First-principles data

crystal  symmetry  system  experiment  theory  result
orthorhombic Al5P2As2Sb  Imm2, No. 44  point defect V_P⁰ (site 2 of 2), 30-atom cell  -  DFT (r2SCAN)  largest on-site spin moment 0.048 μ_B
orthorhombic AlBP2  Pmc2_1, No. 26  -  -  SCAN  m_h* (harmonic average over directions) 0.400 m0
rhombohedral Pb2SeTe(11-20) surface  R-3m, No. 166  8.9 Å film  bulk PbSe0.5Te0.5 (alloy, Fm-3m): band gap = 0.3 eV (300 K, optical gap)  DFT-PBEsol  calculated energy gap 0.9 eV
tetragonal lutetium dihydride  I4/mmm, No. 139  point defect V_H⁰, under -2% of biaxial strain in the (001) plane, 24-atom cell  -  DFT-PBEsol  DOS near E_F (about ±0.4 eV) 0.232 states/eV per atom
tetragonal RbCuTe(100) surface  P4/nmm, No. 129  9.4 Å film  -  HSEsol  calculated energy gap 1.5 eV
trirutile magnesium tantalate(100) surface  -  9.5 Å film  -  DFT-PBE  mean NN distance 1.932 Å; slab thickness between the outermost nuclei 9.295 Å; shortest interatomic distance d_min 1.823 Å
stishovite (silica)  -  -  formation enthalpy = -874.4 kJ/mol (stishovite, 298 K)  DFT-PBEsol  E_form -2.8 eV/atom
HfZr3C4  Cmmm  under -2.4% of biaxial strain in the (110) plane  -  DFT-PBEsol  lattice parameter a 6.423 Å; unit cell dimension b 6.674 Å; length of lattice vector c 4.542 Å